First-principles data

| Compound | Symmetry | Case | Functional | Remark | Result | lab value |
|---|---|---|---|---|---|---|
| ZnGeN₂(112̄0) | P3m1 | 4.8 Å film | PBE | - | calculated E_gap 0.46 eV | bulk ZnGeN2 (Pna21): band gap 3.2 eV (powder, diffuse reflectance at room temperature) |
| B1 HfC(001) | - | 20.7 Å film | LDA | doubtful: it includes the strain energy of another functional's geometry | surface energy σ 2.13 J m-2 | HfC (phase not stated): mean surface energy 2.13 J/m² (1723 K, multiphase equilibrium) |
| GaAlAsP | Pmc21 | - | LDA | - | volume per atom 21.2 Å3/atom | - |
| TiSn₂Se₆ | R3̄ | neutral V_Se defect, 36-atom cell | PBE+D3(BJ) | - | mean radial displacement of the defect's first coordination shell (positive outward) 0.310 Å; largest atomic shift in the host crystal 0.410 Å | - |
| NiZnGaBi | P3m1 | (11-20) surface, 8.1 Å film | LDA | - | mean NN distance 2.417 Å; separation of the film's two opposite outermost atomic planes 6.949 Å; shortest nearest-neighbor distance 2.306 Å | - |
| Sr₂PdPt₃ | R3̄m | - | AM05 | - | near-Fermi-level density of states (DOS, window half-width ≈ 0.4 eV) 0.553 states/eV per atom | - |
| RbTiPBr₂(112̄0) | P6̄m2 | 6.3 Å film | PBE | doubtful: it includes the strain energy of another functional's geometry | surface energy σ 0.04 J m-2 | - |
| Ge₂Si₃ | R3m | neutral Liᵢ defect, 40-atom cell | PBE | - | largest atomic shift in the host crystal 0.104 Å | - |
| fcc Sc(111) | - | 8.1 Å film | LDA | - | electron work function 3.11 eV | Sc (hcp, P63/mmc): work function 3.5 eV |
| chalcopyrite LiInTe₂(110) | I4̄2d | 11.5 Å film | PBE | - | ionization energy 5.61 eV | - |
| HfTaN₂(112̄0) | P6̄m2 | 9.0 Å film | PBEsol | - | calculated E_gap 0.00 eV | - |
| epsilon-HfH2 | I4/mmm | W substituting for Hf, 1 in 16 | r2SCAN+rVV10 | - | near-Fermi-level density of states (DOS, window half-width ≈ 0.4 eV) 0.241 states/eV per atom | - |
| ZrHf₂C₂N | C2 | - | PBEsol | - | near-Fermi-level density of states (DOS, window half-width ≈ 0.4 eV) 0.194 states/eV per atom | - |
| Ti₂Ru₃RhAl₂ | I4̄m2 | neutral Ru_Rh defect, 32-atom cell, from the pure elements | PET-OMat-S (machine-learned potential) | - | formation energy E_f 0.78 eV | - |
| InAlN₂ | Pmc2₁ | Cd_In defect, under +0.8% of biaxial strain in the (001) plane (on the ordered crystal's own axes), 1 in 8 | revPBE+D3(BJ) | - | net spin magnetisation per cell 0.967 Bohr magnetons; maximum spin magnetic moment on a single atom 0.234 Bohr magnetons | - |
| MnCoSb₄(110) | P2/m | 11.4 Å film | MACE-MPA-0 (machine-learned potential) | - | surface energy σ 0.69 J m-2 | - |